Q: What does PET-OMat-S (machine-learned potential) give for trinickel aluminide (space group I4/mmm)?
A: The GH is 73.36 GPa, the Young's modulus (Voigt–Reuss–Hill average) is 193.9 GPa, the c11 is 251.4 GPa, the c12 is 127.2 GPa, the c13 is 165.3 GPa and the c33 is 213.3 GPa.
Experimentally, Ni3Al (γ', Pm-3m) has a shear modulus of 77 GPa (polycrystalline average) and a Young's modulus of 201 GPa (polycrystalline average).

Q: What does HSEsol give for AlNb2N (space group P63/mmc)?
A: The calculated band gap is 0.00 eV.

Task: estimate the WC result for ordered Pb3Zn2SeTe0.5S3.5 (space group Pm) (remark: doubtful).
Answer: conduction-band effective mass 0.37 m₀

Task: estimate the mBEEF result for Sn2Fe3 (space group R-3m) (at p = 1.5 GPa).
Answer: calculated band gap 0.00 eV

Q: What does HSE06 give for NiTaGe (space group Imm2)?
A: The calculated band gap is 0.00 eV.

Task: estimate the LDA result for Co2CrMgB4 (space group Pmmm).
Answer: mean density of states in a window of roughly ±0.2 eV centred on EF 0.505 states/eV per atom

Task: estimate the PBEsol+D3(BJ) result for BiMgKI6 (space group P312) (remark: doubtful: it includes the strain energy of another functional's geometry).
Answer: formation energy from the elements -1.22 eV atom⁻¹

Q: What does PBEsol give for SnAlPt2Ca (space group P4/nmm) (under uniaxial strain of -2% in the [110] direction)?
A: The mean density of states in a window of roughly ±0.2 eV centred on EF is 0.524 states/eV per atom, the strain energy is 1.584 meV/atom and the uniaxial stress σ (positive in tension) is -1.495 GPa.

Q: What does HSE06 give for X2-yttrium oxyorthosilicate (+2% biaxial strain parallel to (001), zero out-of-plane strain)?
A: The calculated Eg (direct) is 6.339 eV.
When unstrained Y2SiO5 (C2/c) is measured, the optical gap is 6.69 eV (8 K).

Task: estimate the LDA result for ZrNb2S4Te2 (space group P-3m1) (remark: doubtful: it includes the strain energy of another functional's geometry).
Answer: formation energy from the elements -1.15 eV atom⁻¹

Task: estimate the PBEsol result for RhMgF6 (space group P-3) (remark: doubtful).
Answer: formation energy from the elements -2.09 eV atom⁻¹

Task: estimate the HSE06 result for BaNiGe2 (space group R-3m).
Answer: calculated band gap 0.00 eV

Q: What does r2SCAN give for copper cadmium germanium selenide (space group Aem2)?
A: The ρ_calc is 5.616 g/cm3, the avg. NN distance rNN is 2.438 angstrom, the unit-cell parameter a is 8.091 angstrom, the b-axis lattice constant is 8.033 angstrom and the lattice parameter c is 11.43 angstrom.
When Cu2CdGeSe4 (stannite, I-42m) is measured, the density is 5.707 g/cm³ (300 K, X-ray).

Q: What does PBEsol give for Ni3PtNb2 (space group Pmm2)?
A: The mean density of states in a window of roughly ±0.2 eV centred on EF is 0.712 states/eV per atom.

Q: What does rVV10 give for C6H12N2S4Sn (space group C2/c)?
A: The formation energy from the elements is -0.17 eV atom⁻¹.

Q: What does LDA give for GaCu3CdMg (space group P63mc)?
A: The mean density of states in a window of roughly ±0.4 eV centred on EF is 0.202 states/eV per atom.